Calculated properties

PBEsol+SOC gives TiV₂Cu intermetallic (P4mm) a density of states within about 0.2 eV of the Fermi energy of 1.172 states/eV per atom and an avg. Fermi velocity v_F of 2.435 10⁵ m/s.
HSE06+D3 predicts that GeI₃ (R3̄) (-1.5% isotropic strain within the (101̄0) plane) has a theoretical lowest direct bandgap of 2.954 eV, an E(ε) − E(0) of 0.780 meV atom⁻¹ and a half-trace of the in-plane stress tensor (compression negative) of -0.163 GPa.
HSE06 hybrid DFT gives the silver copper selenide Ag₃CuSe₂ (Ibam) (remark: doubtful: it includes the strain energy of another functional's geometry) a ΔE (vs. R32 phase) of 19.47 meV atom⁻¹.
v2-sregTM gives Hf₈CoPd₃ intermetallic (P4/mmm) a density of states within about 0.4 eV of the Fermi energy of 0.708 states/eV per atom, a spin polarisation near the Fermi level of -0.22 % and a highest spin moment of any atom of 1.061 Bohr magnetons.
SevenNet-0 (machine-learned potential) gives the barium copper fluoride Ba₂CuF₆ (I4/mmm) a cell volume per atom of 15.7 Å³ per atom. Experiment gives Ba2CuF6 (Cmce) a volume of 15.09 Å³/atom (diffraction).
r2SCAN meta-GGA gives TiFePd₂ intermetallic (I4/mmm) (remark: doubtful) a bulk elastic modulus of 175 GPa.
rVV10 gives C₄H₃N₃ (Pc) (+3% [001] uniaxial strain) an E(ε) − E(0) of 1.536 meV atom⁻¹ and a uniaxial stress (tension positive) of 1.452 GPa.
DFT (PBEsol) predicts that the magnesium chromium selenide MgCr₅Se₈ (F4̄3m) has a length of lattice vector a of 10.53 Å, a calculated density of 5.218 g cm⁻³ and an average distance from each atom to its closest neighbor of 2.486 Å.
DFT-LDA gives zinc-blende HgS (+3.6% [110] uniaxial strain) a 589 nm reflectivity of 30.90 %, a real part of the complex refractive index at 589 nm of 3.187, an imaginary part of the refractive index at 589 nm of 0.959, a real part of the complex refractive index at 193 nm of 2.209 and an imaginary part of the refractive index at 193 nm of 1.339. Experimentally, unstrained HgS (F-43m) has a refractive index of 3.37 (at 589 nm, cation coordination 4, mean if anisotropic).
r²SCAN+D3(BJ) gives Zr₅SSe₉ (P3m1) a cell volume per atom of 25.2 Å³ per atom.
DFT (PBEsol) gives the nickel tin antimonide Ni₄Sn₃Sb (C2/c) a density of states within about 0.4 eV of the Fermi energy of 0.469 states/eV per atom and a ΔE relative to the Pmm2 configuration of -1.298 meV atom⁻¹.
r2SCAN meta-GGA predicts that Pd₂AgCu₃ intermetallic (P4/mmm) has a bulk elastic modulus of 154 GPa.